{"formula": "Ga3BAs2Sb2", "sg": "No. 25", "xc": "PBEsol", "formation energy per atom [eV atom⁻¹]": 0.04}
{"formula": "SrLi2S2", "sg": "P-3m1", "xc": "rev-vdW-DF2", "K_0 [GPa]": 45}
{"formula": "CsGaAsH", "sg": "No. 156", "xc": "r2SCAN", "formation energy per atom [eV atom⁻¹]": -0.48}
{"formula": "TiZnGa2", "sg": "No. 12", "xc": "HSE06", "calculated electronic band gap [eV]": 0.00}
{"formula": "BeZn2STeSe", "sg": "C2", "xc": "r2SCAN", "formation energy per atom [eV atom⁻¹]": -0.76}
{"formula": "MgYZn2Pb", "sg": "No. 119", "xc": "PET-OMat-S (machine-learned potential)", "minimum optical phonon frequency ω_min at the Γ point (imaginary modes negative) [cm^-1]": 51.55}
{"formula": "HgF2", "sg": "Pnma", "xc": "r2SCAN", "cell volume per atom [Å³/atom]": 13.0, "experimental value": "HgF2 (Fm-3m): volume 14.17 Å³/atom (diffraction)"}
{"formula": "MgHg2ZnSeTe3", "sg": "No. 8", "xc": "PBEsol", "K_0 [GPa]": 43}
{"formula": "rock-salt bismuth monoselenide", "xc": "TPSS", "calculated electronic band gap [eV]": 0.00}
{"formula": "CaZnSe2", "sg": "No. 166", "xc": "SevenNet-l3i5 (machine-learned potential)", "minimum optical phonon frequency ω_min at the Γ point (imaginary modes negative) [cm^-1]": 31.34}
{"formula": "ZrMnCo3Cu", "sg": "No. 160", "xc": "r2SCAN", "remark": "doubtful", "cell volume per atom [Å³/atom]": 13.2}
{"formula": "NaBaZr2O6", "sg": "No. 123", "xc": "PBEsol", "electronic density of states near the Fermi level (within about 0.2 eV) [states/eV per atom]": 0.594, "Voigt–Reuss–Hill shear modulus [GPa]": 69.55, "Hill Young's modulus E_H [GPa]": 180.9, "elastic stiffness coefficient c11 [GPa]": 250.9, "elastic stiffness coefficient c12 [GPa]": 133.9, "elastic stiffness coefficient c13 [GPa]": 68.27}
{"formula": "ordered Sn0.3Ge0.1Si0.6", "sg": "No. 160", "case": "+2.25% shear strain between [0001] and [11-20]", "xc": "PET-MAD-S 1.6+D3(BJ) (machine-learned potential)", "remark": "without LO-TO splitting", "maximum zone-center phonon frequency (no LO-TO splitting) [cm^-1]": 469}
{"formula": "La2Se", "sg": "No. 36", "xc": "SevenNet-0 (machine-learned potential)", "cell volume per atom [Å³/atom]": 33.4}
{"formula": "AgCuHfSe3", "sg": "No. 63", "xc": "PBEsol", "remark": "without LO-TO splitting", "maximum zone-center phonon frequency (no LO-TO splitting) [cm^-1]": 211}
{"formula": "Ca2AsP3N8", "sg": "No. 1", "xc": "PBEsol", "Voigt–Reuss–Hill shear modulus [GPa]": 55.52, "Hill Young's modulus E_H [GPa]": 140.0, "highest Γ-point phonon frequency of the simulation cell [cm^-1]": 1179, "energy relative to the composition-weighted average of CaP2N4 and CaAs2N4 in their Cc forms [meV per atom]": 8.759, "Poisson's ratio (Voigt–Reuss–Hill average)": 0.261, "polycrystalline longitudinal elastic wave velocity v_l [km/s]": 6.970}